RPBE gives adsorbed CH$_2$ on bare Ir(111) (coverage 0.98 per nm², reacted: split into CH (on Ir) and H (on Ir), 1 C-H bond opened) (remark: the same calculation in r2SCAN+rVV10 missed its lab check; other products may be lower) a reaction energy for chemisorption from the gas, with reaction at the surface (negative = exothermic) of -4.40 eV. RPBE on rev-vdW-DF2 geometries predicts that one W atom on free-standing pristine monolayer 1H-TaS2 (remark: not checked against measurements) has an out-of-plane migration barrier through the layer from the landing site of 1.79 eV and an E$_b$ for penetration through the sheet, from the most stable site of 2.43 eV. harmonic transition-state theory on r²SCAN+rVV10//rev-vdW-DF2 gives SiCl$_2$CH$_3$* → CH$_3$* + SiCl$_2$* over the Si-terminated (011) facet of RhSi (MnP-type structure, b < a < c) (remark: the same calculation in rev-vdW-DF2 missed its lab check on barriers) a log₁₀ of the forward rate constant k$_f$ (s⁻¹) at 200 °C of 3.3, a log₁₀ of the forward rate constant k$_f$ (s⁻¹) at 300 °C of 4.9, a log₁₀ of the forward rate constant k$_f$ (s⁻¹) at 400 °C of 6.1 and a log10 of the reverse rate constant in s⁻¹ at 300 °C, per site at unit coverages of -0.2. ωB97M-V//PBE0-D3(BJ) predicts that the gas-phase reaction TaCl2(NMe2)3 → TaCl(NMe2)3 + Cl has a BDE at 298 K of 400.4 kJ mol⁻¹, a G(products) − G(reactants) at 298 K and 1 bar of 356 kJ mol⁻¹, a G(products) − G(reactants) at 500 K and 1 bar of 327 kJ mol⁻¹ and a G(products) − G(reactants) at 700 K and 1 bar of 299 kJ mol⁻¹. HSE06 on r²SCAN geometries predicts that an O atom (bonded to 2 Ga and 1 Zn; 2.80 Å from the defect) at an O vacancy holding one H (charge -1; as H on metal; the missing O was bonded to 3 In and 1 Ga; nearest metals Ga at 2.0 Å, In at 2.2 Å, In at 2.3 Å, In at 2.7 Å and In at 3.0 Å) in low-density a-InGaZnO$_4$ (ρ = 5.53 g/cm³) (remark: such values missed their lab check; a learned potential made the glass; metals trap two of the electrons, and in HSE06 such forms are almost never as stable as charge +1) has a ¹⁷O quadrupole coupling constant (C_Q) of 5.09 MHz. scalar-relativistic r²SCAN predicts that an isolated pair of neutral Na and Ga atoms (lowest electronic state found, positive if the Ga end is positive) has a μ at 0.15 Å separation of -6.21 D, a μ at 0.2 Å separation of -5.85 D, a μ at 0.25 Å separation of -3.90 D, a μ at 0.3 Å separation of -3.17 D, a μ at 0.35 Å separation of -2.17 D and a μ at 0.4 Å separation of -0.37 D. transition-state theory on r²SCAN+rVV10 predicts that one Kr atom in amorphous silicon oxycarbide with 9% C and no H (modelled as Si42C10O64) (at one cell's bottleneck, in a ring of 6 Si, 1 C and 5 O atoms, centred 1.8 Å from the nearest atom of the undisturbed glass, closest contact Kr to O 2.51 Å) (remark: not checked against measurements; the glass is a bond-switching model; uncertain by an order of magnitude or more; a real film may be far more permeable) has a log₁₀ gas permeability in mol·m/(m²·s·Pa), that cell, dilute limit, 200 °C of -58.9, a log₁₀ gas permeability in mol·m/(m²·s·Pa), that cell, dilute limit, 400 °C of -45.8 and a log₁₀ gas permeability in mol·m/(m²·s·Pa), that cell, dilute limit, 900 °C of -32.5. rev-vdW-DF2 predicts that N on Se's site in free-standing monolayer WSSe (Janus 2H) (remark: not checked against measurements) has a zero-charge defect formation energy, reservoirs N$_2$ gas and elemental solid Se of 0.90 eV. HSE06 hybrid DFT gives B on Al's site in zinc-blende AlAs in F-43m (neutral) an on-site IFC of B (isotropic) of 10.3 eV/Å². r²SCAN+rVV10 on rev-vdW-DF2 geometries gives an ordered monolayer of the sulfonic acid C4H10O3S (R-SO3H → RSO3* + ½ H2, R = butyl) on clean W(110) single-crystal surface (remark: not checked against measurements; a small difference, which magnifies errors) a grafting energy per additional molecule between grafting densities of 3.54 and 4.04 nm⁻² (negative = favourable) of -3.4 eV and a grafting energy per additional molecule between grafting densities of 4.04 and 4.72 nm⁻² (negative = favourable) of -3.3 eV. rev-vdW-DF2 predicts that the transition state for diffusion of O into the Al-terminated RuAl(100) surface (1.4 O atoms/nm², between its most stable site up to 2.15 Å deep and that 2.15 to 4.3 Å deep) has a vertical offset of O above the highest atoms of the clean substrate of -1.56 Å, an O–Al NN distance of 1.77 Å, an O–Ru NN distance of 1.98 Å and a Bader charge on O of -1.42 e. CCSD(T)//ωB97X-D3(BJ) predicts that the gas-phase dissociative ionization e⁻ + SiHBr3 → SiHBr2 + Br⁺ + 2 e⁻ (remark: not checked against measurements) has a thermodynamic threshold (T = 0 K) of 15.53 eV. DLPNO-CCSD(T)/CBS//B3LYP-D4 plus ωB97M-V/SMD solvation gives the aqueous cleavage of the Si-N bond of Si(OH)3-NH2 (a cluster model of silicon nitride) by water (helped by H3PO4) (3 further explicit waters, etchant at 1 mol/L, associative path) (remark: this method missed its lab check; the change with temperature is unreliable; ωB97M-V's Si-N barriers are far below those from measured etch rates) a log10 of the reaction rate per bond in 1/s from the Eyring equation at 80 °C with 1 M etchant of 5.0 and a log10 of the reaction rate per bond in 1/s from the Eyring equation at 160 °C with 1 M etchant of 6.0. r²SCAN+rVV10 gives a top Si atom (originally bonded to 4 O) on a-SiO$_2$, 1.4 free OH per square nanometre (simulation cell with a 1.45 nm² cross-section parallel to the surface) (remark: one patch of a glass that a learned potential made; the site is in a strained three-membered ring; the surface is metastable, as it has a lower form) an atoms-in-molecules (AIM) Bader charge of Si of 3.34 e and a shortest bond length between the Si atom and the surface of 1.62 Å. harmonic transition-state theory on optB88-vdW//rev-vdW-DF2 predicts that SiH$_3$CH$_2$CHCH$_2$(ads) → SiH$_2$CH$_2$CHCH$_2$(ads) + H(ads) on CoSi(100) with mixed Co/Si termination (remark: the same calculation in rev-vdW-DF2 missed its lab check on barriers; the barrier may be too low, as DFT didn't follow the whole path; it probably has a faster way to split) has a log₁₀ of the forward rate constant k$_f$ (s⁻¹) at 200 °C of 10.1, a log₁₀ of the forward rate constant k$_f$ (s⁻¹) at 300 °C of 10.5, a log₁₀ of the forward rate constant k$_f$ (s⁻¹) at 400 °C of 10.9, a log10 of the reverse rate constant in s⁻¹ at 300 °C, per site at unit coverages of 7.8 and a common logarithm of the reaction probability per molecule striking the surface from the gas at 300 °C of 0.0. DFT (PBEsol) gives perovskite CaTiO3 with 2 Ta for Ti and 1 Ca vacancy in 8 formula units (lowest arrangement found, stress-free, space group P1, pseudocubic axes a ≤ b ≤ c, single domain at 0 K and fixed strain) (remark: the same calculation in r2SCAN+rVV10 missed its lab check; the cell is polar, so this may be a frozen ferroelectric's response; r2SCAN+rVV10 overestimates undoped CaTiO3's permittivity) a dielectric constant along b between fields of ±1 MV/cm of 110, an induced polarisation along the b axis at 1 MV/cm, in the stiffer sense of 9.22 μC/cm2, an energy stored per unit volume in a 1 MV/cm field along the stiffer of the ±b directions of 4.21 J/cm³, a field-induced polarization at 1 MV/cm along b in the softer sense of 10.17 μC/cm2 and a dielectric energy density at 1 MV/cm applied in the more easily polarised sense of the b axis of 4.71 J/cm³. LAK + Landauer transport predicts that H impurity at the bcc Mo Σ9 (221)[1$\bar{1}$0] symmetric tilt GB (at interstitial sites, 1.12 atoms nm⁻² of solute) (remark: the same calculation in r2SCAN missed its lab check on pure metals' clean boundaries; may not be converged) has an increase in resistance-area product over the clean boundary of -0.002 fΩ m², a RA product of 0.943 fΩ m², a ⟨R⟩, average electron reflection probability of 52.0 % and an area-normalised Landauer conductance, G/A of 0.5520 ×10¹⁵ S/m². DFT (PBEsol) gives Rh_5 cluster supported on a MoTe$_2$ monolayer (lowest-lying isomer found, unreacted with the support) (remark: the same calculation in r2SCAN+rVV10 missed its lab check) an E$_b$/n relative to isolated adatoms (positive = attractive) of 0.67 eV, an E_(N−1) + E$_1$ − E$_N$ (adsorbed clusters and isolated adatom) of 0.76 eV, an excess energy per atom relative to the bulk metal of 2.08 eV and a cohesive energy per atom of the adsorbed cluster, including its bonding to the surface, vs. free atoms (positive = bound) of 4.60 eV. PBEsol on r²SCAN+rVV10 geometries predicts that perovskite CaTiO3 with 3 Zr for Ti in 8 formula units (one quasi-random cell, stress-free, space group P1, pseudocubic axes a ≤ b ≤ c) (remark: this method missed its lab check) has an a-axis high-frequency permittivity ε$_∞$ of 5.40, an electronic dielectric constant ε$_∞$ along b of 5.44 and a clamped-ion dielectric constant in the c direction of 5.42. LDA on PBEsol geometries predicts that a random distribution of S on the N sublattice of ditantalum nitride in #164 (concentration 36% on the nitrogen sublattice, 12.1 per 100 sites overall) has a density of states at the Fermi level of 0.50 states/(eV atom). r2SCAN meta-GGA predicts that polar orthorhombic (Pca21) HfO2 with Gd on 6.25% of the cation sites and compensating vacancies on 1.56% of the O sites (stress-free, one quasi-random Hf30Gd2O63 cell, uniform polarization reversal through the tetragonal structure) (remark: not checked against measurements; the tetragonal structure is distorted) has a polarization reversal barrier of 68.7 meV per formula unit, an energy difference between the reversed and initial states at fixed dopant positions of 23.2 meV per formula unit and a ½ΔP on switching, c-axis component of 47.3 μC/cm2. transition-state theory on r²SCAN+rVV10 gives the reaction RuO4 → RuO4* (in which the surface's Si-N bond parts) at a full inhibitor layer of hexafluoroacetylacetone (enol) (bound by Hhfac + NH2* → C5HO2F6* + NH3; 1.7 per nm²), less one molecule per cell, on amorphous Si$_3$N$_4$ surface with 4.3 NH$_2$ nm⁻² and 4.3 NH nm⁻² (1.16 nm² supercell, gas pressure 10 Pa) (remark: not checked against measurements; a structure isn't fully relaxed; from a constrained structure, not a true saddle; its edge-sharing tetrahedra may be unusually reactive; one patch of a glass that a learned potential made; the final products' energy is unknown; the slab has a lower form; with estimated vibrations) a log10 of the site-normalized net reaction rate in s⁻¹ at 150 °C, with competing channels neglected of -29.6, a log10 of the site-normalized net reaction rate in s⁻¹ at 250 °C, with competing channels neglected of -23.8 and a log10 of the site-normalized net reaction rate in s⁻¹ at 350 °C, with competing channels neglected of -19.8. LAK on r²SCAN geometries predicts that 4H-SiC (P63mc) with Ge on 2.78% of the Si sites (1.3×10²¹ cm⁻³) (periodic array of neutral dopants, site beside 4 C (hexagonal), at the undoped r2SCAN lattice, site symmetry 3m, no spin-orbit coupling) (remark: not checked against measurements; another form is close in energy, and other methods may prefer it) has a VBM shift upon doping, with host-core alignment of 0.011 eV, a remaining spectral weight at the top of the valence band of 99 %, a Ge contribution to the valence band maximum of 1.3 %, a ΔE$_{CBM}$ (doped minus undoped, host cores aligned) of 0.023 eV, a retained spectral weight at the conduction band minimum (CBM) of 99 % and a Ge contribution to the conduction band minimum of 1.5 %. RPBE predicts that S replacing Ni at the Σ9 (221) symmetric tilt boundary about [1$\bar{1}$0] in CsCl-type NiAl (A = 0.74 nm² per solute) (remark: not checked against measurements) has a solute segregation energy to the energetically preferred site from a substitutional site in bulk NiAl (negative if bound) of -1.03 eV. r²SCAN+rVV10 predicts that a free-standing (0001) film of 10 cation layers cut from wurtzite (P63mc) AlN (2×2 cell, with 3 × (F⁻ added on the positive face and H⁺ added on the negative face) per 33 Å² cell) (remark: the same calculation in HSE06 missed its lab check; sensitive to the arrangement of H; the k-mesh can miss a band edge) has an E$_{vac}$ − E$_{VBM}$(bulk) at the positive polar surface of 10.21 eV and an ionisation potential from the bulk valence band maximum at the negatively polarised face of 3.69 eV. r²SCAN with HSE06 band edges predicts that substitutional yttrium on the carbon site (Y$_\text{C}$) in 4H-silicon carbide in #186 (Wyckoff 2a site, 4-fold coordinated by Si, mean neighbour distance 1.89 Å) (remark: an unsure finite-size correction; less sure for a partly filled d or f shell; the host's gap may be too narrow; this method missed its lab check) has a charge-state transition level (3+/4+) referenced to the VBM of 0.63 eV, a charge-state transition level (3+/4+) under the CBM of 2.50 eV, a charge-state transition level (2+/3+) referenced to the VBM of 1.27 eV and a charge-state transition level (2+/3+) under the CBM of 1.87 eV. DFT (PBEsol) gives the (11-22)[1-100] symmetric tilt grain boundary in AlB2-type TiB2 (remark: not checked against measurements) an ideal work of separation of 5.09 J/m2. ωB97M-V//ωB97X-D3(BJ) gives the gas-phase DEA reaction MoBr$_4$ + e⁻ → MoBr$_3$ + Br⁻ (remark: not checked against measurements) a thermodynamic threshold (T = 0 K) of -0.58 eV. r²SCAN+rVV10//rev-vdW-DF2 predicts that decomposition of adsorbed CH$_2$C to adsorbed CH$_2$ and adsorbed atomic carbon on the Rh(211) surface (remark: the same calculation in rev-vdW-DF2 missed its lab check; the slab's lower magnetic state isn't used) has an activation barrier relative to the adsorbed reactant of 1.30 eV. r²SCAN-D4//ωB97X-D3(BJ) gives the gas-phase dissociative electron attachment e⁻ + SiHEt3 → SiHEt2 + C2H5⁻ (remark: not checked against measurements) a thermodynamic threshold (T = 0 K) of 3.79 eV. PBEsol (partly with r²SCAN force constants) + T-matrix and Boltzmann transport gives substitutional magnesium on the aluminum site (Mg$_\text{Al}$) in α-aluminium oxide (q = -1, defect density 1×10²⁰ cm⁻³, without phonon-carrier scattering) (remark: the same calculation in r2SCAN missed its lab check on dopants that give free carriers; the defect's scattering is probably a little low) an average phonon-defect scattering rate at 2 THz of 0.047 ns⁻¹, an average phonon-defect scattering rate at 3 THz of 0.25 ns⁻¹, an average phonon-defect scattering rate at 4 THz of 0.86 ns⁻¹, an average phonon-defect scattering rate at 6 THz of 7.2 ns⁻¹, an average phonon-defect scattering rate at 8 THz of 25 ns⁻¹ and an average phonon-defect scattering rate at 12 THz of 64 ns⁻¹. r2SCAN meta-GGA predicts that LuNi$_4$Sn in #216 has a unit-cell parameter a of 6.927 Å. Experiment gives LuNi4Sn (F-43m) a = 6.981 Å (diffraction).